{"formula": "SnPt3S8", "sg": "#164", "case": "2D sheet, 2 layers", "xc": "LDA (VWN)", "computed lowest direct band-gap energy E_dir [eV]": 1.140}
{"formula": "Pb2SSe", "sg": "#166", "lab value": "PbS0.5Se0.5 (alloy, Fm-3m): band gap 0.33 eV (300 K)", "xc": "HSE06@PBE", "computed lowest direct band-gap energy E_dir [eV]": 0.574}
{"formula": "α-quartz SiO2", "case": "(0001) slab, 5.5 Å film", "lab value": "bulk SiO2 (P42/mnm): optical gap 8.75 eV (single crystal, 290 K, optical absorption threshold)", "xc": "HSE06@PBE", "computed lowest direct band-gap energy E_dir [eV]": 5.411}
{"formula": "Cd5SSe4", "sg": "#44", "case": "(100) slab, 4.3 Å film", "xc": "DFT-PBE", "computed lowest direct band-gap energy E_dir [eV]": 1.923}
{"formula": "In3GaTe2Se2", "sg": "#8", "case": "2D sheet, 2 layers", "xc": "DFT (LDA)", "computed lowest direct band-gap energy E_dir [eV]": 0.889}
{"formula": "SnPtS2Se2", "sg": "#6", "case": "2D sheet, 2 layers", "xc": "DFT-HSE06", "computed lowest direct band-gap energy E_dir [eV]": 1.813}
{"formula": "InAlAs2", "sg": "P3m1", "case": "(11-20) surface, 6.2 Å film", "xc": "DFT-PBEsol", "computed lowest direct band-gap energy E_dir [eV]": 1.248}
{"formula": "WMoTe4", "sg": "#51", "case": "2D sheet, 1 layer", "xc": "DFT-PBE", "computed lowest direct band-gap energy E_dir [eV]": 1.109}
{"formula": "H4SnN2F2", "sg": "#12", "case": "2D sheet, 1 layer", "xc": "HSE06@PBE", "computed lowest direct band-gap energy E_dir [eV]": 5.019}
{"formula": "BaZnF4", "sg": "Cmc21", "xc": "r²SCAN+D3(BJ)-ATM", "computed lowest direct band-gap energy E_dir [eV]": 5.451}
{"formula": "GaBP2", "sg": "#156", "case": "(11-20) slab, 7.0 Å film", "xc": "DFT-PBE", "computed lowest direct band-gap energy E_dir [eV]": 1.189}
{"formula": "MgZnTe2", "sg": "#160", "case": "(11-20) slab, 8.8 Å film", "xc": "PBE0@PBE", "computed lowest direct band-gap energy E_dir [eV]": 3.631}